Computed values

When tellurantimony (Sb₂Te₃) is calculated with optB86b-vdW, the cell length a is 4.312 Å and the c-axis length is 30.369 Å. As measured, it has a = 4.25, c = 30.48 Å (hexagonal). We ran revTPSS on 1T-CrTe₂ in P3̄m1, #164 and found that its net magnetization is 0.83 μB per atom. Experiment gives it a saturation moment per atom of 0.5667 μB.